C34H16 [P21/c], -2.25% biaxial strain in the (001) plane, other dimensions held by vdW-DF-cx -> hole mass (harmonic mean over directions) 2.827 m_e
NaLiZnS₂ [No. 156], (0001) plane strained biaxially by +1.5% by BLYP+D3 -> volume 18.6 Å³/atom
LiCdSeH [No. 166] by PBEsol+D3(BJ) -> volume 17.1 Å³/atom
C22H24Te4 [P-1] by HSE06+D3(BJ) (remark: doubtful: the cell isn't fully relaxed) -> mean electron effective mass 3.73 m_e
LuCu₂As₂ [No. 164] by r2SCAN meta-GGA -> density of states within about 0.2 eV of the Fermi level 0.417 states/eV per atom
AuZn₂Ag [No. 123] by PET-MAD-S 1.6 (machine-learned potential) -> bulk modulus 97 GPa
Sc₂SeTe₂ [No. 166], (0001) plane strained biaxially by +1.6% by rVV10 -> energy relative to the unstrained cell 3.972 meV/atom, mean in-plane stress, positive in tension 1.392 GPa
Y2ZnMnO6 [C2/m], spins ferromagnetic by HSE06 hybrid DFT -> largest spin moment on one atom 2.926 μB
K₂Au₂TiSe₄ [No. 21] by SevenNet-l3i5+D3(BJ) (machine-learned potential) -> formation energy -0.85 eV/atom
RuZn₄Cd₂ [No. 139] by PBEsol+DMFT -> largest lasting moment of a d shell in the paramagnet 0.103 μB, largest instantaneous moment of a d shell 1.330 μB, mass enhancement of the quasiparticles 1.083
AgSbS16F6 [C2/c], at 2 GPa by r2SCAN+D3(BJ) -> lowest optical phonon at the zone centre (negative if imaginary) 27.80 cm⁻¹
C₄H₆O₂Se₂ [No. 2] by GGA-PBEsol -> hole mass (harmonic mean over directions) 3.431 m_e
Y₄PtGa₃ [No. 44], P = 0.5 GPa by r2SCAN meta-GGA -> lattice constant a 3.957 Å, lattice constant b 4.330 Å, lattice constant c 21.76 Å, density 6.770 g/cm³, mean distance to the nearest neighbour 2.832 Å, shortest distance from Pt to its first shell of neighbours 2.776 Å
Zr2CoNiPb2 [P-4m2] by r2SCAN meta-GGA -> bulk modulus 116 GPa
M'-LuTaO₄ [No. 13], under biaxial strain of +1.5% in the (010) plane, other dimensions fixed by GGA-PBEsol -> mean electron effective mass 1.97 m_e
tetradymite-type Bi2Te2Se [R-3m], +1.5% uniaxial strain along [11-20] by HSE06+D3 -> calculated band gap 0.56 eV; vs measured: Bi2Te2Se (R-3m): band gap = 0.3 eV (n-type)
BaGaSiF [No. 129] by SCAN+rVV10 -> volume 21.3 Å³/atom
VCuAl [No. 129] by HSE06 hybrid DFT -> density of states within about 0.2 eV of the Fermi level 0.327 states/eV per atom
Mo3Pt2Cu3 [R32] by r2SCAN meta-GGA -> volume 14.5 Å³/atom
NaLi3Ta4O12 [Im-3] by GGA-PBEsol -> shear modulus (Hill average) 111.4 GPa, Young's modulus (Hill average) 265.4 GPa, elastic constant C11 358.9 GPa, elastic constant C12 35.81 GPa, elastic constant C44 86.48 GPa
Cd5Mg2Te7 [R3m] by DFT-LDA (remark: doubtful: it includes the strain energy of another functional's geometry) -> formation energy -0.37 eV/atom
SiO₂ [No. 19], (010) plane strained biaxially by +2% by HSE06 hybrid DFT -> calculated smallest direct gap 7.435 eV; vs measured: unstrained SiO2 (P42/mnm): optical gap = 8.75 eV (single crystal, 290 K, optical absorption threshold)
C₇H₈N₄Te [No. 4] by HSE06+D3(BJ) -> calculated band gap 2.36 eV
Co₂Pt₂Ni [No. 44], (001) plane strained biaxially by -1.5% by GGA-PBEsol -> lattice constant a 2.594 Å, lattice constant b 3.507 Å, lattice constant c 13.54 Å, density 15.28 g/cm³, mean distance to the nearest neighbour 2.463 Å, shortest distance from Ni to its first shell of neighbours 2.368 Å
Mg₂AlSi₂ [No. 71], -0.8% strain applied along the [010] axis by CHGNet 0.3.0 (machine-learned potential) -> volume 18.7 Å³/atom
AgAlSe2O8 [C2/m], at 4 GPa by r2SCAN meta-GGA (remark: doubtful) -> hole mass (harmonic mean over directions) 2.186 m_e
C₄H₆N₆O₃ [No. 15], P = 1 GPa by r2SCAN+D3(BJ) -> volume 8.8 Å³/atom; vs measured: C4H6N6O3 (C2/c) at ambient pressure: volume = 9.76 Å³/atom (100 K, diffraction)
Th₄N₂Bi₂SO [No. 21] by HSE06 hybrid DFT -> volume 23.2 Å³/atom
Ti₂ZrSnS₈ [No. 10], keeping the Hf₂ZrSnS₈ lattice by GW (G₀W₀@r2SCAN) -> calculated band gap 1.04 eV
SrAgSb [No. 187], keeping the BaAgSb lattice by HSEsol -> calculated smallest direct gap 0.462 eV
BaTiP₂ [No. 129] by PBEsol+DMFT -> largest lasting moment of a d shell in the paramagnet 0.000 μB, largest instantaneous moment of a d shell 1.550 μB, mass enhancement of the quasiparticles 1.028
Tl₂ZnF₄ [No. 139], (001) plane strained biaxially by +2% by PET-MAD-S 1.6 (machine-learned potential) -> volume 17.1 Å³/atom